{"formula": "Pt5Ti3", "sg": "P4/mmm", "xc": "r²SCAN", "volume [Å³/atom]": 16, "measured": "Pt5Ti3 (Ibam): volume = 15.21 Å³/atom (diffraction)"}
{"formula": "In2Ga5P3Sb4", "sg": "Cm", "case": "N substituting for P (next to 4 In), 1 in 9", "xc": "HSE12s", "calculated gap between filled and empty levels [eV]": 0.000}
{"formula": "SnCu2Cl6", "case": "neutral Cu-site vacancy (V_Cu) in a sheet, relative to the pure elements, supercell of 36 atoms", "xc": "HSE06", "remark": "doubtful: it includes the strain energy of another functional's geometry", "formation energy [eV]": 1.1}
{"formula": "Si2CN4", "sg": "Pc", "xc": "r²SCAN", "lattice constant a [Å]": 7.373, "lattice constant b [Å]": 5.465, "lattice constant c [Å]": 4.847}
{"formula": "Au2Ag2K4SeS3", "sg": "Imm2", "xc": "HSE06", "volume [Å³/atom]": 26}
{"formula": "AlGaNP", "sg": "P-4m2", "xc": "LDA", "density of states within about 0.4 eV of the Fermi level [states/eV per atom]": 0.102}
{"formula": "In3S4", "sg": "Fd-3m", "xc": "LDA", "formation energy [eV/atom]": -0.6}
{"formula": "Rh2SrAs2", "sg": "I4/mmm", "xc": "PBEsol", "density of states within about 0.4 eV of the Fermi level [states/eV per atom]": 0.688}
{"formula": "NbGaSr2O6", "sg": "I4/m", "xc": "N12", "remark": "doubtful", "mean electron effective mass [m_e]": 1.53}
{"formula": "Zn3Rh2Y3", "sg": "P-62m", "xc": "PBEsol+DMFT", "calculated band gap [eV]": 0.0}
{"formula": "CoI3", "sg": "C2/m", "xc": "r²SCAN+rVV10", "lattice constant a [Å]": 6.644, "lattice constant b [Å]": 11.50, "lattice constant c [Å]": 6.794}
{"formula": "SnSiTe3", "sg": "P-31m", "case": "two-dimensional crystal, number of layers: 1", "xc": "LDA", "work function [eV]": 5.1}
{"formula": "Ag2Au10Ca", "sg": "P-1", "case": "neutral Ag-site vacancy (V_Ag), relative to the pure elements, supercell of 26 atoms", "xc": "r²SCAN", "formation energy [eV]": 0.7}
{"formula": "ZnSr2Te2F2", "sg": "P-4m2", "case": "substitutional Br impurity at the F site (Br_F) (site 2 of 2), 1 out of 8", "xc": "r²SCAN0", "calculated widest gap near the Fermi level [eV]": 3.522, "calculated gap between filled and empty levels [eV]": 3.522}
{"formula": "SnPd5", "sg": "Cmmm", "case": "(100)-oriented surface, 8.0-Å-thick slab", "xc": "r²SCAN", "surface energy [J/m2]": 1.5}
{"formula": "BaLaAl2Ge2", "sg": "P-3m1", "case": "Ga substituting for Al, 1 in 8", "xc": "r²SCAN", "lattice constant a [Å]": 4.290, "lattice constant c [Å]": 9.779, "mean distance from the doped site to its 3 nearest neighbours [Å]": 2.532, "change in volume per atom [%]": -0.034}
{"formula": "SnPd2Pt2", "sg": "C2/m", "case": "(001)-oriented surface, 13.3-Å-thick slab", "xc": "PET-OMat-S (machine-learned potential)", "surface energy [J/m2]": 1.6}
{"formula": "Nb5Ti", "sg": "Cmmm", "case": "(100)-oriented surface, 6.9-Å-thick slab", "xc": "r²SCAN", "surface energy [J/m2]": 2.2}
{"formula": "Cu2Au3", "case": "slab model of the (001) surface, ~13 Å thick ({111} of the parent tetragonal lattice), outermost Au replaced by Ag", "xc": "HISS+SOC", "remark": "doubtful", "density of states within about 0.2 eV of the Fermi level [states/eV per atom]": 0.247}
{"formula": "InRh3", "sg": "I4/mmm", "case": "(100)-oriented surface, 3.9-Å-thick slab", "xc": "rev-vdW-DF2", "calculated band gap [eV]": 0.0}
{"formula": "GaCuMn", "sg": "P-62m", "xc": "HSE06", "density of states within about 0.2 eV of the Fermi level [states/eV per atom]": 0.289, "spin polarisation near the Fermi level [%]": -25.18, "largest spin moment on one atom [μB]": 4.199}
{"formula": "CaAg2SiS4", "sg": "I222", "xc": "SCAN+rVV10", "onset of strong absorption (10 per μm) [eV]": 2.856, "reflectance at 589 nm [%]": 22.06, "refractive index at 589 nm": 2.771, "extinction coefficient at 589 nm": 0.035, "refractive index at 193 nm": 2.220, "extinction coefficient at 193 nm": 1.666}
{"formula": "PtNi5", "sg": "P-3m1", "case": "(10-10) surface, 8.9 Å film", "xc": "PBEsol", "calculated band gap [eV]": 0.0}
{"formula": "Fe2Y3Ge7", "sg": "P2/m", "case": "neutral Ge-site vacancy (V_Ge) (site 2 of 4), 24-atom supercell", "xc": "HISS", "density of states within about 0.4 eV of the Fermi level [states/eV per atom]": 0.297, "spin polarisation near the Fermi level [%]": -7.14, "net spin moment of the cell [μB]": 10.46, "largest spin moment on one atom [μB]": 2.711}
{"formula": "AlRh2Ta", "sg": "P4/mmm", "case": "(110)-oriented surface, 10.2-Å-thick slab", "xc": "PBEsol", "work function [eV]": 4.7}
{"formula": "Pd2MgAs", "sg": "Pnma", "case": "(001)-oriented surface, 8.4-Å-thick slab", "xc": "PBEsol", "density of states within about 0.2 eV of the Fermi level [states/eV per atom]": 0.460}
{"formula": "Cu3AsSe4", "sg": "Pmn21", "case": "(010)-oriented surface, 13.4-Å-thick slab", "xc": "PBEsol", "work function [eV]": 5.3}
{"formula": "Zn2MgS3", "sg": "Cmc21", "case": "(100)-oriented surface, 17.4-Å-thick slab", "xc": "TASK", "electron affinity [eV]": 2.2}
{"formula": "RhLa2Si3", "sg": "P6/mmm", "case": "substitutional Ga impurity at the Si site (Ga_Si), 1 out of 12", "xc": "PBEsol", "substitution energy [eV]": 0.5}
{"formula": "ZrKSe2F", "sg": "P21/m", "case": "(010)-oriented surface, 3.8-Å-thick slab", "xc": "PBEsol", "calculated band gap [eV]": 1.9}
{"formula": "Cr2Mg2O7", "sg": "C2/m", "case": "(110)-oriented surface, 9.9-Å-thick slab", "xc": "LDA", "remark": "doubtful: it includes the strain energy of another functional's geometry", "surface energy [J/m2]": 0.9}
{"formula": "KLa2TaO6", "sg": "R3", "xc": "DD-r²SCANH", "calculated widest gap near the Fermi level [eV]": 6.172, "calculated gap between filled and empty levels [eV]": 6.172}